## SnPbSTe (Pm), 3 + 3 superlattice
MACE-MPA-0 (machine-learned potential) results
E<sub>form</sub>: -0.39 eV per atom

## tetragonal Ba<sub>2</sub>Bi (I4/mmm, tetragonal)
SCAN results
calculated band gap: 0.00 eV

## rhombohedral TaHfVC<sub>2</sub> (R3m, rhombohedral)
r2SCAN meta-GGA results
remark: doubtful
near-Fermi-level density of states (DOS, window half-width ≈ 0.4 eV): 0.354 states/eV per atom

## orthorhombic ordered Hf<sub>0.5</sub>Ti<sub>0.5</sub>Ge (Amm2, orthorhombic)
optB86b-vdW results
E<sub>form</sub>: -0.50 eV per atom

## rhombohedral MoTeSe (R3m, rhombohedral)
PET-MAD-S 1.6+D3(BJ) (machine-learned potential) results
E<sub>form</sub>: -0.51 eV per atom

## tetragonal Ba<sub>2</sub>ZrPbO<sub>6</sub> (P4/mmm, tetragonal), 2/2 superlattice
GGA-PBE results
E<sub>form</sub>: -2.47 eV per atom

## ordered In<sub>0.5</sub>Ga<sub>0.5</sub>S<sub>0.5</sub>Te<sub>0.5</sub>, 2D sheet
HSE06 hybrid DFT results
calculated min. direct gap: 2.357 eV

## Si3Ge3Sn2 (Pm), 1 + 1 superlattice
r2SCAN meta-GGA results
average distance from Ge to its 4 nearest neighbors: 2.526 Å
average distance from Si to its 4 nearest neighbors: 2.476 Å

## orthorhombic InBr (Cmcm, orthorhombic)
GGA-PBEsol results
density: 5.342 g/cm3
nearest-neighbor distance averaged over all atoms: 2.988 Å
cell parameter a: 4.470 Å
unit-cell parameter b: 12.03 Å
unit cell dimension c: 4.502 Å
average distance from Br to its 5 nearest neighbors: 3.172 Å
observed: density 4.98 g/cm³, a = 4.46, b = 12.39, c = 4.73 Å (diffraction, on the paper's own axes)

## hexagonal V<sub>2</sub>GaP (P6<sub>3</sub>/mmc, hexagonal)
PET-MAD-S 1.6 (machine-learned potential) results
arithmetic mean of the Voigt and Reuss shear moduli: 78.77 GPa
Young's modulus E in the Hill approximation: 198.4 GPa
C11: 222.2 GPa
C12: 91.66 GPa
C13: 109.6 GPa
C33: 175.8 GPa

## TaNbN2 (Pmm2), 2 + 2 superlattice
MACE-MPA-0 (machine-learned potential) results
cell volume per atom: 10.9 Å3/atom

## monoclinic HfSnCl<sub>8</sub> (P2, monoclinic), 1/1 superlattice
r2SCAN+D3(BJ) results
conduction-band effective mass: 2.78 m0

## orthorhombic ordered SnSe<sub>0.5</sub>S<sub>0.5</sub> (Pmc2<sub>1</sub>, orthorhombic), 1/1 superlattice
rev-vdW-DF2 results
average distance from Se to its 3 nearest neighbors: 2.805 Å

## hexagonal LaCeCu<sub>2</sub>Sn<sub>2</sub> (P-6m2, hexagonal), 2/2 superlattice
SevenNet-0 (machine-learned potential) results
E<sub>form</sub>: -0.55 eV per atom

## Bi2Te2Se, sheet
revPBE+D3(BJ) results
CBM depth below vacuum: 4.31 eV

## trigonal ordered ZnTe<sub>0.5</sub>Se<sub>0.5</sub> (P3m1, trigonal)
r2SCAN+D3(BJ) results
remark: doubtful: it includes the strain energy of another functional's geometry
E<sub>form</sub>: -0.65 eV per atom

## tetragonal NaAgSe (P4/nmm, tetragonal)
HSE06 hybrid DFT results
calculated band gap: 1.01 eV

## trigonal ordered Zr<sub>0.5</sub>Ti<sub>0.5</sub>Se<sub>2</sub> (P-3m1, trigonal)
PBE+D3(BJ) results
near-Fermi-level density of states (DOS, window half-width ≈ 0.4 eV): 0.270 states/eV per atom
arithmetic mean of the Voigt and Reuss shear moduli: 27.90 GPa
Young's modulus E in the Hill approximation: 67.47 GPa
C11: 108.4 GPa
C12: 22.02 GPa
C13: 13.21 GPa

## tetragonal PbTiO3 (P4mm)
GW (G0W0 from PBE) results
calculated band gap: 3.79 eV

## Li2TaNbN2Cl2 (P-6m2), 1 + 1 superlattice
GGA-PBEsol results
cell volume per atom: 13.1 Å3/atom

## ZrS<sub>2</sub>, 2D sheet
rev-vdW-DF2 results
CBM depth below vacuum: 5.47 eV

## trigonal YAl<sub>2</sub>Si<sub>2</sub> (P-3m1, trigonal)
PET-OMat-S (machine-learned potential) results
E<sub>form</sub>: -0.37 eV per atom

## CoPt2Ni2 (R3m)
GGA-PBEsol results
near-Fermi-level density of states (DOS, window half-width ≈ 0.4 eV): 1.296 states/eV per atom
electron spin polarization in an energy window around E<sub>F</sub>: -56.48 %
maximum local spin moment: 1.831 μB

## InS, 2D sheet, parallel bilayer, S-on-In stacking
r2SCAN+D3(BJ) results
CBM depth below vacuum: 4.59 eV

## LiCuTa2O6 (R32), 1 + 1 superlattice
SevenNet-0+D3(BJ) (machine-learned potential) results
E<sub>form</sub>: -2.41 eV per atom

## PbBr2, sheet
HSE06@PBE results
VBM depth below vacuum: 7.62 eV

## ZrSSe, sheet
r2SCAN meta-GGA results
remark: doubtful
CBM depth below vacuum: 5.12 eV

## monoclinic Fe<sub>2</sub>CoPt<sub>3</sub>NiRh (Pm, monoclinic), 2/2 superlattice
GGA-PBE results
E<sub>form</sub>: -0.15 eV per atom

## monoclinic CoPtNi<sub>2</sub> (P2/m, monoclinic)
PW91 results
near-Fermi-level density of states (DOS, window half-width ≈ 0.4 eV): 1.311 states/eV per atom
electron spin polarization in an energy window around E<sub>F</sub>: -60.56 %
maximum local spin moment: 1.739 μB

## orthorhombic Fe<sub>2</sub>Co<sub>2</sub>PdPtNi<sub>2</sub> (Pmmm, orthorhombic), 2/2 superlattice
GGA-PBEsol results
density: 11.37 g/cm3
nearest-neighbor distance averaged over all atoms: 2.534 Å
cell parameter a: 3.573 Å
unit-cell parameter b: 3.595 Å
unit cell dimension c: 14.75 Å
average distance from Pd to its 12 nearest neighbors: 2.557 Å

## tetragonal ordered MgTe<sub>0.5</sub>Se<sub>0.5</sub> (P4/nmm, tetragonal), 4/4 superlattice
GGA-PBE results
E<sub>form</sub>: -1.00 eV per atom

## FeB-type HfSi
rSCAN results
near-Fermi-level density of states (DOS, window half-width ≈ 0.4 eV): 0.261 states/eV per atom